First-principles data

Au2In [P63/mmc] was studied in PBEsol, where its density equals 15.17 g/cm³, its avg. NN distance rNN equals 2.778 Å, its lattice parameter a equals 4.754 Å, its c-axis lattice parameter equals 5.690 Å and its mean radius of the first coordination shell around the gold site equals 3.010 Å.

Within PET-OMAD-S (machine-learned potential), monoclinic ordered Al0.25In0.75Sb0.5As0.5 [Pm, No. 6] is found to have a formation enthalpy of -0.15 eV atom⁻¹.

Within PW91, a 2D sheet of germanium selenide (biaxially strained in plane by +3%) is found to have a directionally averaged hole effective mass (harmonic mean) of 0.395 m_0.

When Ge (P63/mmc) is measured, the highest zone-centre phonon is 299 cm⁻¹ (4-layer polytype, powder, Raman). Within PBE, hexagonal-diamond Ge [P63/mmc] (remark: without LO-TO splitting) is found to have an ω_max(Γ) of 278 cm-1.

Within LDA, hexagonal GaBNSb [P-6m2, No. 187] is found to have a formation enthalpy of 0.55 eV atom⁻¹.

Cd2ZnTe3 [I-4m2] (at 3 GPa) was studied in SevenNet-0+D3(BJ) (machine-learned potential), where its volume per atom equals 30.5 Å³/atom.

orthorhombic ordered Ta0.6Nb0.4N [Amm2, No. 38] ((001) in-plane biaxial strain of +1%, no out-of-plane cell relaxation) was studied in r2SCAN, where its avg. NN distance rNN equals 2.232 Å, its shortest Nb–neighbor distance in the first coordination shell equals 2.253 Å and its distance from Nb to its farthest first-shell neighbor equals 2.262 Å.

Sn3Sb4 [P63/m] (at 4.5 GPa) was studied in MACE-MPA-0 (machine-learned potential), where its volume per atom equals 25.6 Å³/atom.

Within LDA, orthorhombic VNbTa2Si2 [Amm2, No. 38] (pressure: 6 GPa) is found to have a volume per atom of 14.6 Å³/atom.

Experiment gives C (Fd-3m) a shear modulus of 535.1 GPa (single crystal, 0 K). Experiment gives C (diamond, Fd-3m) a Young's modulus of 1200 GPa (natural diamond). 4H-carbon was studied in WC, where its GH equals 526.2 GPa, its modulus of elasticity (Hill average) equals 1132 GPa, its elastic tensor component C11 equals 1185 GPa, its elastic tensor component C12 equals 105.6 GPa and its elastic tensor component C13 equals 39.91 GPa.

Within PBE, ScMg2Se3F [P-6m2] (+1.5% biaxial strain in the (0001) plane) is found to have a volume per atom of 19.1 Å³/atom.

hexagonal LaYRu6Sn4 [P6/mmm, No. 191] was studied in PBEsol, where its magnetic moment per atom equals 0.11 μB per atom.